DFT results

NiP (space group Pbca) by r2SCAN+rVV10 -> ρ 6.01 g/cm^3, formation energy with respect to competing phases 19 meV/atom, cohesive energy E_c 4.71 eV per atom, electronic DOS g(E_F) 0.28 per eV per atom
Rb2AgCrCl6 (space group P-3m1, #164) by r2SCAN -> B_0 13 GPa
Li4Al3Cr3Sb2O16 (space group Cm) by r2SCAN+U, for one domain at 0 K -> absolute value of the piezoelectric charge constant d_33 along the c axis 0.6 pC/N
Hf2Ge (space group I4/mcm) by r2SCAN -> ρ 12.39 g/cm^3, formation energy with respect to competing phases -55 meV/atom, electronic DOS g(E_F) 0.37 per eV per atom
open-framework Si (Si24) (space group Cmcm, #63) by HSE06 -> calculated smallest direct gap 1.09 eV; vs measured: smallest direct gap = 1.51 eV (single crystal, optical absorption)
Na3YSi6O15 (space group C2/m) by r2SCAN -> κ-weighted median phonon MFP (r2SCAN, BTE, 300 K) 21.9 nm, τ_4ph⁻¹/τ_tot⁻¹ for heat-carrying modes (r2SCAN-BTE, T = 300 K) 15.8 %
CuMg30AlO32 (space group P4/mmm, #123) by HSE06 -> ρ 3.73 g/cm^3, formation energy with respect to competing phases 22 meV/atom
Cu2MgSiSe2S2 (space group C2, #5) by HSE06 -> calculated smallest direct gap 2.48 eV, ρ 4.07 g/cm^3, formation energy with respect to competing phases 8 meV/atom
Ti3N2 (space group R-3c, #167) by r2SCAN -> phonon-limited resistivity along the most conductive direction at room temperature 35.16 μΩ-cm
Ba2GeTe4 (space group Ama2), (100) surface by r2SCAN -> specific surface energy 0.36 J/m^2
Sr9Pb3N2 (space group P-3m1, #164) by r2SCAN, with independent particles -> imaginary refractive index k of the film at 193 nm 1.17, 193 nm refractive index (RI) of the film 0.93, film thickness required to reach an optical density of 3 at 193 nm 96 nm
BeGa2O4 (space group R-3, #148) by HSE06 -> calculated bandgap energy 5.00 eV
Mg6Sn2Ge (space group P-3m1, #164), (01-11) slab by r2SCAN -> ionisation energy 3.37 eV
Zr3TlO (space group Cmcm, #63), (0 0 1) slab by r2SCAN -> specific surface energy 1.56 J/m^2
MgMnTe2 (space group P-4m2) by r2SCAN -> modulus of rigidity (G) 13 GPa, Young's modulus 35 GPa
Ni3AlO6 (space group P21/m, #11) by r2SCAN -> ρ 5.16 g/cm^3, cohesive energy E_c 5.00 eV per atom